Simulation summary

According to HSE, BeCu2SnSe2S2 (C2, #5) has a frequency of the highest optical mode at Γ in the computed cell of 506.2 cm^-1 and a mixing enthalpy with respect to I-4 BeCu2SnSe4 and I-4 BeCu2SnS4 of 8.014 meV per atom.
At the rVV10 level, PtPdSe4 (C2/m, #12) ((100) biaxial strain, ε = +1.5%) shows a calculated bandgap energy of 0.00 eV.
According to rVV10, TaWV2S8 (Pmm2, #25) has a V/N of 18.7 Å³ per atom.
At the LDA level, ZrMoSi (Fmmm, #69) shows a calculated bandgap energy of 0.00 eV.
At the HSE06+D3 level, AuC2N3 (Cmcm, #63) shows a calculated bandgap energy of 3.66 eV.
According to HSE, In6GaP3As4 (R3m, #160) has an enthalpy of formation of -0.35 eV atom⁻¹.
According to GGA-PBEsol, AuScS2 (R-3m, #166) has a calculated bandgap energy of 0.90 eV.
At the GGA-PBEsol level, AuInSn (Pmn21) shows a V/N of 23.9 Å³ per atom.
At the GGA-PBEsol level, In6AsPS4 (C2/m, #12) (remark: without LO-TO splitting) shows a maximum zone-center phonon frequency (no LO-TO splitting) of 244 cm^-1.
Experiment gives unstrained Cs2LiInCl6 (R-3m) a highest zone-centre phonon of 321 cm⁻¹ (powder, Raman). According to GGA-PBEsol, Cs2LiInCl6 (P-3m1, #164) (uniaxially strained by -0.75% along [1-100]) (remark: without LO-TO splitting) has a maximum zone-center phonon frequency (no LO-TO splitting) of 341 cm^-1.
According to r²SCAN, MgGa2Te4 (I-4, #82) has an electron effective mass m* of 0.43 m_0.
According to GGA-PBEsol, Mo3Cu2 (I4/mmm, #139) has a V/N of 13.9 Å³ per atom.
According to r²SCAN, WSi2C3 (Imm2, #44) has a longest Si bond length in the first coordination shell of 1.898 Å.
At the r²SCAN level, strontium orthogermanate (Sr2GeO4) (Ama2, #40) (remark: without LO-TO splitting) shows a maximum zone-center phonon frequency (no LO-TO splitting) of 748 cm^-1.
At the GGA-PBEsol level, ScAg3As2O8 (C2/m, #12) (remark: doubtful: two programs disagree under PBEsol) shows an isotropic aggregate VS of 1.784 km s⁻¹ and a ΘD (elastic) of 255.3 K.
According to r²SCAN, Ta4CO (C2/m, #12) has a mean O-site bond distance (CN = 6) of 2.233 Å.